DFT results

rSCAN run on scandium aluminum nitride ScAlN2 in P4/nmm (remark: doubtful: it includes the strain energy of another functional's geometry) finished: heat of formation = -1.8 eV/atom
DFT-PBEsol run on indium gallium nitride InGaN2 in P3m1 (remark: without LO-TO splitting) finished: highest Γ-point phonon frequency = 646 cm⁻¹
DFT-PBEsol run on potassium sodium copper telluride KNaCu2Te2 in P-3m1 finished: lowest zone-center optical phonon frequency (negative if imaginary) = 35.67 cm⁻¹
optB88-vdW run on Pt2SSe2Te in P3m1 finished: lowest zone-center optical phonon frequency (negative if imaginary) = 31.13 cm⁻¹
MACE-MPA-0 (machine-learned potential) run on Al2NP in P3m1, at 1.5 GPa finished: mean atomic volume = 15 A^3/atom
hybrid DFT (HSE06) run on Ti2N2O in I4/mmm, on the lattice of Zr2N2O finished: computed direct band gap = 2.144 eV
DFT-PBEsol run on CuAu2AsSe4 in I-42m finished: mean atomic volume = 24 A^3/atom
MACE-MPA-0 (machine-learned potential) run on sodium potassium telluride NaKTe in P-62m finished: mean atomic volume = 36 A^3/atom; vs experiment: NaKTe (Pnma): volume = 33.78 Å³/atom (diffraction)
hybrid DFT (HSE06) run on intermetallic Y2Pt2Ag in Immm finished: DOS near EF (about ±0.2 eV) = 0.401 states/eV per atom
rVV10 run on As2SSe2 in R-3m, -1.5% biaxial strain in the (0001) plane finished: lowest zone-center optical phonon frequency (negative if imaginary) = 55.55 cm⁻¹
DFT (r2SCAN) run on iridium germanide IrGe2 in Fm-3m finished: DOS near EF (about ±0.2 eV) = 0.400 states/eV per atom, isotropically averaged Drude plasma energy = 6.390 eV, mean ρ0 × λ over crystal directions = 10.80 10⁻¹⁶ Ω m²
PBEsol+D3(BJ) run on NaGeH3 in P21/m (remark: doubtful: it includes the strain energy of another functional's geometry) finished: heat of formation = -0.1 eV/atom